Calculations on Ge1 Sc2 Se2 Te2 (space group I-4m2) with DFT (LDA) yield a calculated electronic band gap of 0.37 eV.
Calculations on Ba2 Cu1 O6 Tl2 (space group I4/mmm) with LDA+U (remark: doubtful) yield a density of electronic states g(E) within roughly 0.4 eV on either side of the Fermi level of 0.122 states/eV per atom.
Calculations on O2 Si1 (space group P6222) (uniaxial strain ε = +0.75% along [1-100]) with r²SCAN+D3(BJ) (remark: doubtful) yield a hole eff. mass (directional harmonic avg.) of 2.416 mₑ.
With DFT-PBE, we obtain for Ge1 O6 Si1 Zr1 (space group P2) a volume per atom of 18.6 Å^3/atom.
Calculations on Ag3 I2 Na3 O2 (space group P-4m2) (+2% biaxial strain in (001), no Poisson relaxation) with DFT-PBEsol yield a mean nearest-neighbor separation of 2.473 Å, a shortest center-to-vertex distance in the Ag coordination polyhedron of 2.172 Å and a distance from Ag to its farthest first-shell neighbor of 2.373 Å.
Calculations on Co1 Cu1 Ti2 (space group P4/mmm) with WC (remark: doubtful) yield a highest spin moment of any atom of 0.556 Bohr magnetons.
Calculations on N3 Nb2 Ta1 (space group Amm2) (+2% [100] uniaxial strain, lateral dimensions fixed) with DFT-PBE yield a mean nearest-neighbor separation of 2.227 Å, a shortest center-to-vertex distance in the N coordination polyhedron of 2.220 Å and a distance from N to its farthest first-shell neighbor of 2.244 Å.
Calculations on defect chalcopyrite CdGa2Se4 with GLLB-SC yield a conduction-band effective mass of 0.17 mₑ. As measured, it has an electron mass of 0.14 m_e (single crystal, 13 K, analysis of measured exciton spectra).